crystal	symmetry	case	functional	remark	result	measured
PtSi2O4	P21/c, no. 14	-	r2SCAN+rVV10	-	lattice constant a 4.672 Å; lattice constant b 5.682 Å; lattice constant c 6.216 Å; density 7.126 g/cm³; mean distance to the nearest neighbour 1.797 Å; β of the conventional cell 117.1 °	-
Al2Mg3O6	R3m, no. 160	-	DFT-r2SCAN	-	lattice constant a 3.137 Å; lattice constant c 40.39 Å; density 3.226 g/cm³; mean distance to the nearest neighbour 1.916 Å	-
Co6IrCu2Ru6	Cm, no. 8	-0.8% uniaxial strain along [001]	DFT-r2SCAN	not the ground state	lattice constant a 4.555 Å; lattice constant b 7.904 Å; lattice constant c 10.59 Å; density 11.25 g/cm³; mean distance to the nearest neighbour 2.555 Å; shortest distance from Co to its first shell of neighbours 2.532 Å	-
C12H14N4O6Zn	P-1, no. 2	at 1 GPa	r2SCAN+D3(BJ)	-	lattice constant a 4.958 Å; lattice constant b 6.218 Å; lattice constant c 11.99 Å; density 1.921 g/cm³; mean distance to the nearest neighbour 1.177 Å; shortest distance from Zn to its first shell of neighbours 2.097 Å	C12H14N4O6Zn (P-1): b = 6.469, c = 12.343 Å (single crystal, 273 K, single-crystal X-ray diffraction, on the paper's own axes)
B2Br3I3	Pm	at 6 GPa	HSE06+D3	-	lattice constant a 6.136 Å; lattice constant b 6.225 Å; lattice constant c 6.250 Å; density 5.123 g/cm³; mean distance to the nearest neighbour 1.956 Å; shortest distance from I to its first shell of neighbours 2.075 Å	-
Hg2PdRb2Cl8	C2/m, no. 12	-	DFT-HSE06	-	lattice constant a 11.66 Å; lattice constant b 7.028 Å; lattice constant c 10.22 Å; density 4.033 g/cm³; mean distance to the nearest neighbour 2.486 Å; β of the conventional cell 108.9 °	a = 11.462 Å (on the paper's own axes)
Hg3Zn3SSe5	P3m1	+2.4% biaxial strain in the (0001) plane	DFT-r2SCAN	-	lattice constant a 4.238 Å; lattice constant c 20.29 Å; density 6.445 g/cm³; mean distance to the nearest neighbour 2.527 Å; shortest distance from Zn to its first shell of neighbours 2.461 Å; longest distance from Zn to its first shell of neighbours 2.549 Å	-
WO3	P-421m, no. 113	-2.4% uniaxial strain along [001]	DFT-r2SCAN	doubtful: the cell's symmetry or starting geometry may have kept it from a lower structure	lattice constant a 7.699 Å; density 6.840 g/cm³; mean distance to the nearest neighbour 1.821 Å; shortest distance from W to its first shell of neighbours 1.791 Å; longest distance from W to its first shell of neighbours 2.072 Å; mean transverse strain 1.405 %	unstrained WO3 (P21/c): density = 7.16 g/cm³ (crystalline, approximate)
Sb2Sc2Se3Te3	R3m, no. 160	-1.5% biaxial strain in the (0001) plane	HSE06+D3	-	lattice constant a 3.979 Å; lattice constant c 59.22 Å; density 5.848 g/cm³; mean distance to the nearest neighbour 2.812 Å; shortest distance from Se to its first shell of neighbours 2.658 Å; longest distance from Se to its first shell of neighbours 3.077 Å	-
CuY3O	P4/mbm, no. 127	-	DFT-r2SCAN	-	lattice constant a 6.514 Å; lattice constant c 4.802 Å; density 5.643 g/cm³; mean distance to the nearest neighbour 2.496 Å	-
Sn2GeSSe5	P3m1, no. 156	-	r2SCAN+rVV10	-	lattice constant a 3.727 Å; lattice constant c 18.42 Å; density 5.523 g/cm³; mean distance to the nearest neighbour 2.639 Å	-
Rh5VNb4	P4/mmm, no. 123	-	DFT-r2SCAN	-	lattice constant a 2.831 Å; lattice constant c 18.97 Å; density 10.24 g/cm³; mean distance to the nearest neighbour 2.728 Å	-
W3Ta5	R32, no. 155	-1% uniaxial strain along [0001]	DFT-r2SCAN	-	lattice constant a 7.406 Å; lattice constant c 8.876 Å; density 17.21 g/cm³; mean distance to the nearest neighbour 2.664 Å; shortest distance from W to its first shell of neighbours 2.600 Å; longest distance from W to its first shell of neighbours 3.319 Å	-
Pd5Ag3	Imm2, no. 44	-	DFT-r2SCAN	-	lattice constant a 2.784 Å; lattice constant b 18.47 Å; lattice constant c 4.897 Å; density 11.29 g/cm³; mean distance to the nearest neighbour 2.784 Å	-
Co2Zr2HfSc2	P1, no. 1	+2% uniaxial strain along [100]	DFT-r2SCAN	-	lattice constant a 5.897 Å; lattice constant b 6.579 Å; lattice constant c 7.868 Å; density 6.906 g/cm³; mean distance to the nearest neighbour 2.582 Å; shortest distance from Zr to its first shell of neighbours 2.520 Å	-
InSH	Pm	+2% uniaxial strain along [001]	HSE06+D3	-	lattice constant a 3.869 Å; lattice constant b 10.44 Å; lattice constant c 3.947 Å; density 3.579 g/cm³; mean distance to the nearest neighbour 1.925 Å; shortest distance from S to its first shell of neighbours 2.514 Å	-
C5H12O4	I-4	-	HSE06+D3	-	lattice constant a 6.014 Å; lattice constant c 8.422 Å; density 1.485 g/cm³; mean distance to the nearest neighbour 1.071 Å; shortest distance from O to its first shell of neighbours 0.983 Å; longest distance from O to its first shell of neighbours 0.983 Å	a = 6.087, c = 8.496 Å (15 K, diffraction)
hexagonal SnNi3	-	-	DFT-r2SCAN	-	lattice constant a 5.250 Å; lattice constant c 4.210 Å; density 9.741 g/cm³; mean distance to the nearest neighbour 2.541 Å; shortest distance from Sn to its first shell of neighbours 2.626 Å; longest distance from Sn to its first shell of neighbours 2.633 Å	a = 5.28, c = 4.23 Å (D0_19, below 900 C form)
Cu2ZnSiSe4	Pmn21	at 2 GPa	DFT-r2SCAN	-	lattice constant a 7.669 Å; lattice constant b 6.707 Å; lattice constant c 6.404 Å; density 5.409 g/cm³; mean distance to the nearest neighbour 2.323 Å; shortest distance from Zn to its first shell of neighbours 2.416 Å	Cu2ZnSiSe4 (Pmn21): a = 7.83, b = 6.737, c = 6.449 Å (295 K, X-ray powder diffraction, on the paper's own axes); Cu2ZnSiSe4 (Pmn21) at ambient pressure: density = 5.25 g/cm³
WHf2Si3C6	P3m1, no. 156	-	DFT-r2SCAN	-	lattice constant a 3.260 Å; lattice constant c 16.39 Å; density 7.676 g/cm³; mean distance to the nearest neighbour 1.945 Å	-
HfSn2F8	C2/m, no. 12	-0.75% biaxial strain in the (001) plane	rev-vdW-DF2	-	lattice constant a 10.14 Å; lattice constant b 7.565 Å; lattice constant c 5.108 Å; density 5.050 g/cm³; mean distance to the nearest neighbour 2.066 Å; shortest distance from Hf to its first shell of neighbours 1.996 Å	-
PtCo2W	I-4m2, no. 119	spins alternating (001) planes	DFT-PBEsol	-	lattice constant a 3.654 Å; lattice constant c 7.554 Å; density 16.36 g/cm³; mean distance to the nearest neighbour 2.584 Å	-
TaLaO4	Pbca, no. 61	-2.4% biaxial strain in the (001) plane	DFT-HSE06	-	lattice constant a 7.348 Å; lattice constant b 7.708 Å; lattice constant c 11.45 Å; density 7.861 g/cm³; mean distance to the nearest neighbour 2.025 Å; shortest distance from Ta to its first shell of neighbours 1.918 Å	TaLaO4 (Pbca): a = 7.464, b = 7.829, c = 11.218 Å (diffraction, on the paper's own axes)
CdI3	C2, no. 5	-	DFT-r2SCAN	-	lattice constant a 13.09 Å; lattice constant b 6.929 Å; lattice constant c 9.321 Å; density 4.495 g/cm³; mean distance to the nearest neighbour 2.835 Å; β of the conventional cell 120.5 °	-
PdY	Pnma, no. 62	-	DFT-PBEsol	doubtful	lattice constant a 6.859 Å	-
Cu4AuCa2As3	P-4m2, no. 115	-	DFT-r2SCAN	-	lattice constant a 4.146 Å; lattice constant c 10.32 Å; density 7.079 g/cm³; mean distance to the nearest neighbour 2.563 Å; shortest distance from Cu to its first shell of neighbours 2.326 Å; longest distance from Cu to its first shell of neighbours 2.531 Å	-
BiTh	R-3m, no. 166	-1% uniaxial strain along [0001]	DFT-PBEsol	-	lattice constant a 3.645 Å; lattice constant c 15.60 Å; density 12.25 g/cm³; mean distance to the nearest neighbour 3.344 Å; shortest distance from Bi to its first shell of neighbours 3.344 Å; longest distance from Bi to its first shell of neighbours 3.645 Å	-
TiSnZr2Te8	C2/m, no. 12	+1.5% biaxial strain in the (001) plane	r2SCAN+D3(BJ)	-	lattice constant a 14.11 Å; lattice constant b 8.156 Å; lattice constant c 8.180 Å; density 5.941 g/cm³; mean distance to the nearest neighbour 2.851 Å; shortest distance from Ti to its first shell of neighbours 2.794 Å	-
SnCa3Ge5P6	Cm, no. 8	-	DFT-r2SCAN	-	lattice constant a 6.686 Å; lattice constant b 11.59 Å; lattice constant c 8.601 Å; density 4.063 g/cm³; mean distance to the nearest neighbour 2.585 Å; β of the conventional cell 105.0 °	-
Ti3VC2P2	P-3m1	+1.2% uniaxial strain along [0001]	DFT-r2SCAN	-	lattice constant a 3.143 Å; lattice constant c 22.84 Å; density 4.768 g/cm³; mean distance to the nearest neighbour 2.223 Å; shortest distance from V to its first shell of neighbours 2.114 Å; longest distance from V to its first shell of neighbours 2.114 Å	-
Fe2Co3	P3m1	-	DFT-PBEsol	-	lattice constant a 2.462 Å; lattice constant c 20.47 Å; density 8.917 g/cm³; mean distance to the nearest neighbour 2.446 Å; shortest distance from Fe to its first shell of neighbours 2.462 Å; longest distance from Fe to its first shell of neighbours 2.575 Å	-
pyrite-type IrO2	-	-	DFT-r2SCAN	-	lattice constant a 4.881 Å; density 12.81 g/cm³; mean distance to the nearest neighbour 1.997 Å	IrO2 (tetragonal, P42/mnm): density = 11.66 g/cm³